DFT results

## Au6CSi2 (P-62m)
GGA-PBE results
calculated energy gap: 0.0 eV

## α-gallium nitride, at a pressure of 3 GPa
HSE06+SOC results
calculated energy gap: 3.1 eV
lab value: GaN (P63mc) at ambient pressure: band gap 3.39 eV (300 K)

## tin selenide, two-dimensional (2D) nanosheet
revPBE results
calculated energy gap: 1.1 eV

## Y2CaSe4 (Fd-3m)
LDA results
calculated energy gap: 2.0 eV

## Mn2OS (P21/m), -1.6% (100) biaxial strain
GGA-PBEsol results
calculated energy gap: 0.0 eV

## Ba2ZrTiO6 (P4/mmm), [001], [100] shear strain component = +0.75%
GGA-PBEsol results
calculated energy gap: 2.3 eV
lab value: unstrained Ba2ZrTiO6 (alloy, Pm-3m): band gap 3.3 eV (diffuse reflectance)

## Ca2CuSbO4 (P4/mmm), at a pressure of 5 GPa
GGA-PBE results
calculated energy gap: 0.0 eV

## GeSi2O6 (C222)
HSE results
calculated energy gap: 6.4 eV

## cubic hafnium oxide
GGA-PBE results
calculated energy gap: 3.8 eV
lab value: HfO2 (phase not stated): band gap 6.0 eV (gate oxide)

## Al4TeSe2S (P3m1)
SCAN results
calculated energy gap: 1.0 eV

## ordered AlAs0.5P0.5 (P-4m2), -1% [110] uniaxial strain
PBE+D3(BJ) results
calculated energy gap: 1.2 eV

## Y2NAs (P3m1), same cell size and shape as La2NAs
r²SCAN results
calculated energy gap: 1.1 eV

## Hf3TiNb2N6 (C2/m), +3% [001] uniaxial strain, lateral dimensions fixed
GGA-PBEsol results
calculated energy gap: 0.0 eV

## gallium(II) sulfide, two-dimensional (2D) nanosheet, in-plane ε_xx = ε_yy = +2.4%
HSEsol results
calculated energy gap: 2.7 eV

## Zn8S7Se (Pm), -1.5% uniaxial strain along [010]
GGA-PBE results
calculated energy gap: 1.7 eV

## BaPbZrNbO6 (P42/mmc)
GGA-PBE results
calculated energy gap: 0.0 eV

## LiCaGa (P-6m2), -0.8% biaxial strain in the (0001) plane
r2SCAN+D4 results
calculated energy gap: 0.0 eV

## ordered In0.75Al0.25N (C2/m), +2% [001] uniaxial strain
rev-vdW-DF2 results
calculated energy gap: 0.5 eV

## ordered RuGe0.25Si0.75 (R3)
GGA-PBE results
calculated energy gap: 0.2 eV

## Sn2S3Se (P3m1)
HSE06@PBE results
calculated energy gap: 1.5 eV

## ordered Li0.8Na0.2F (I4/mmm), same cell size and shape as Li4AgF5
optB88-vdW results
calculated energy gap: 7.1 eV

## ilmenite-type lithium tantalate
GGA-PBEsol results
calculated energy gap: 4.4 eV
lab value: LiTaO3 (R3c): band gap 4.8 eV (powder, UV-vis diffuse reflectance)

## CdMnS2 (Cm)
GGA-PBE results
calculated energy gap: 1.3 eV
lab value: Mn0.5Cd0.5S (alloy): optical gap 2.24 eV (powder, direct-gap plot, (αhν)^2, diffuse reflectance Tauc plot)

## Tl2VCS (P-6m2), spins alternating (0001) planes
LDA results
calculated energy gap: 0.0 eV